r2SCAN run on Cu1 Sr2 (C2/m) finished: lattice parameter a = 15.79 Å, lattice constant b = 4.349 Å, c lattice constant = 6.888 Å, density ρ = 3.408 g/cm³, mean distance to the closest neighbouring atom = 2.902 Å, angle β between the conventional lattice vectors a and c = 100.2 deg
r2SCAN+rVV10 run on Ni1 Pt2 (I41/amd), (001) surface plane, 5.7 Å thick film finished: electron work function = 5.42 eV
HSE06 run on Ge1 K1 Rb1 Zn1 (Amm2), Pb at the K position (PbK), on 1 of 8 sublattice sites (remark: doubtful) finished: calculated largest spacing between adjacent energy levels near the Fermi level = 0.216 eV, calculated occupied-unoccupied gap = 0.216 eV, M_tot per cell = 1 μ_B
PBEsol run on Al1 Fe1 Ni4 (C2/m), (100) surface plane, 11.4 Å thick film finished: surface energy γ = 2.61 J/m²
PBEsol run on Fe1 Ir1 Ti2 (P4/mmm), (110) surface plane, 4.2 Å thick film finished: mean distance to the closest neighbouring atom = 2.422 Å, vertical distance between the film's topmost and bottommost nuclei = 2.125 Å, smallest interatomic separation = 2.376 Å
r2SCAN run on Al1 C1 Nb1 (P4/nmm), (110) surface plane, 8.9 Å thick film finished: density of electronic states g(E) within roughly 0.2 eV on either side of the Fermi level = 0.494 states/eV per atom
mBEEF run on Mg4Rh2Ag3 (P-3m1), (10-10) surface, 15.4 Å film finished: density of electronic states g(E) within roughly 0.2 eV on either side of the Fermi level = 0.360 states/eV per atom
r2SCAN+D3(BJ) run on Cu2 I4 Zn1 (P-42m), neutral antisite Cu on the Zn sublattice (CuZn), simulation box of 28 atoms finished: calculated largest spacing between adjacent energy levels near the Fermi level = 1.888 eV, calculated occupied-unoccupied gap = 0.000 eV [lab value: Cu2 I4 Zn1 (I-42m): band gap = 3.1 eV (film, optical absorption)]
r2SCAN run on high-pressure clinoenstatite (MgSiO3) (C2/c), In substituting for Mg (site 1 of 2), 1 in 12 finished: M_tot per cell = 1 μ_B, maximum local spin moment = 0.241 μ_B
r2SCAN+D3(BJ) run on ordered TaSe1.5Te0.5 (P-6m2), neutral vacant Se site (VSe) (site 2 of 3), 36-atom supercell, referenced to the pure elements finished: formation enthalpy = 2.60 eV
r2SCAN run on TiSnS4 (P2221), neutral S-on-Sn antisite, 24-atom cell, from the pure elements finished: formation enthalpy = 2.23 eV
PBEsol run on Ca1 Cu3 Ge4 O12 (Im-3) finished: formation energy from the elements = -1.51 eV/atom
PBEsol run on Al3 O1 S2 Y9 (P-3m1) finished: bulk modulus K = 78 GPa
HISS run on Ga1 Nb1 Zn2 (P4/mmm), neutral antisite Ga on the Nb sublattice (GaNb), simulation box of 32 atoms finished: density of electronic states g(E) within roughly 0.4 eV on either side of the Fermi level = 0.172 states/eV per atom
PBEsol run on As1 Cd1 O5 Sb1 (P-1) finished: formation energy from the elements = -1.35 eV/atom
LDA run on Ni6In2BiSb (P-6m2) finished: density of electronic states g(E) within roughly 0.4 eV on either side of the Fermi level = 0.634 states/eV per atom
r2SCAN run on Ge3 Sc5 (P63/mcm), Nb at the Sc position (NbSc) (8-fold site), 10% Nb doping finished: density of electronic states g(E) within roughly 0.4 eV on either side of the Fermi level = 0.637 states/eV per atom
PBEsol run on Cd2 Hg4 Se3 Te9 Zn6 (Fmm2) finished: alloy formation enthalpy from the Pmm2 parent compounds CdHg2Zn3Se6 and CdHg2Zn3Te6 = 2.802 meV/atom
HSE06 run on Pt2 Ta1 (Cmcm), (001) surface plane, 9.5 Å thick film (remark: doubtful: it includes the strain energy of another functional's geometry) finished: surface energy γ = 2.06 J/m²
PBEsol run on Ir3 Zn7 (C2/m), (100) surface plane, 6.7 Å thick film finished: density of electronic states g(E) within roughly 0.2 eV on either side of the Fermi level = 0.394 states/eV per atom
vdW-DF2 run on Ba1 Cu1 F1 Se1 (P4/nmm), (100) surface plane, 8.3 Å thick film (remark: doubtful: it includes the strain energy of another functional's geometry) finished: surface energy γ = 0.49 J/m²
PBEsol run on Hg1 Pb2 S6 Sn3 (P1), Bi at the Sn position (BiSn) (site 2 of 3), on 1 of 9 sublattice sites finished: lattice parameter a = 4.073 Å, lattice constant b = 8.175 Å, c lattice constant = 9.177 Å, mean dopant-site bond length (CN = 6) = 2.827 Å, change in cell volume per atom = -0.252 %
HISS+SOC run on Ba1 F6 Ti1 (R-3m), (11-20) surface plane, 3.7 Å thick film finished: E_vac − E_VBM = 11.42 eV
HSE06 run on Ca1 H2 O2 (P21/c) finished: calculated largest spacing between adjacent energy levels near the Fermi level = 6.228 eV, calculated occupied-unoccupied gap = 6.228 eV